{"formula": "orthorhombic ordered In0.75Ga0.25Sb0.5P0.5", "sg": "Cmm2", "case": "external pressure of 4 GPa", "xc": "PBEsol", "V/N [Å^3/atom]": 26.5}
{"formula": "trigonal In3NSb2", "sg": "P3m1", "xc": "r2SCAN", "V/N [Å^3/atom]": 28.1}
{"formula": "trigonal ordered HgS0.75Se0.25", "sg": "P3m1", "xc": "r2SCAN", "remark": "doubtful", "V/N [Å^3/atom]": 27.0}
{"formula": "sulvanite Cu3NbS4", "sg": "P-43m", "case": "-1% [001] uniaxial strain", "xc": "LDA", "V/N [Å^3/atom]": 19.2, "lab value": "unstrained Cu3NbS4 (P-43m): volume 20.80 Å³/atom (294 K, diffraction)"}